DFT results

Crystal	Symmetry	Method	Volume per atom [Å³/atom]	experiment
Nb3Se5Cl7	P21/m	DFT (LDA)	23.2	volume = 24.81 Å³/atom (diffraction)
Ni2TiAl	Fm-3m	vdW-DF-cx	12.4	-
Na₃Li(SO₄)₂·6H₂O	R3c	PBE0	9.8	-
perovskite MnEuO₃	-	revPBE	11.7	volume = 11.67 Å³/atom (diffraction)
GaAs	-	revTPSS	22.9	volume = 22.59 Å³/atom (diffraction)
Pb₂O₃	P2₁/c	r2SCAN+D3	15.4	volume = 15.28 Å³/atom (diffraction)
La4Cu6MnS10	P-1	AM05	18.6	volume = 19.36 Å³/atom (diffraction)
h-MnLuO₃	P6₃cm	r2SCAN0	11.8	volume = 11.96 Å³/atom (293 K, diffraction)
Al₂Fe₃Si₄	Cmcm	optB86b-vdW	12.4	volume = 12.81 Å³/atom (293 K, diffraction)
GdPd3	Pm-3m	DFT (r2SCAN)	17.6	volume = 16.98 Å³/atom (diffraction)
Cd₆Yb	I23	RPBE	24.9	volume = 22.76 Å³/atom (diffraction)
zinc-blende ZnSe	F-43m	r2SCAN-L	22.9	volume = 22.55 Å³/atom (diffraction)
klockmannite CuSe	P6₃/mmc	r2SCAN+rVV10	19.6	volume = 19.31 Å³/atom (diffraction)
rhombohedral NbLiO₃	R3c	r2SCAN0	10.4	volume = 10.62 Å³/atom (293 K, diffraction)
sphalerite-type CuF	-	r2SCAN0	13.8	-
Na3Sn2ClF6	R-3c	DFT (r2SCAN)	16.9	-
Cu2Sb	P4/nmm	MACE-MPA-0 (a learned potential that was trained on PBE), at its own relaxed structure and not DFT's	16.5	volume = 16.28 Å³/atom (diffraction)
La₅Si₃	I4/mcm	revPBE	28.6	volume = 28.05 Å³/atom (diffraction)
AuI	P4₂/ncm	DFT (PBE)	39.5	volume = 32.48 Å³/atom (diffraction)
Ti3AlC2	P63/mmc	hybrid DFT (HSE06)	12.5	-
YbB₆	Pm3̄m	DFT (PBE)	10.0	-
Al₂ZnO₄ spinel	Fd3̄m	r2SCAN+D3	9.3	volume = 9.46 Å³/atom (diffraction)
NbGdBa₂O₆ double perovskite	I4/m	r2SCAN0	15.2	volume = 15.33 Å³/atom (diffraction)
alamosite (PbSiO₃)	-	PBE0	15.3	volume = 14.79 Å³/atom (diffraction)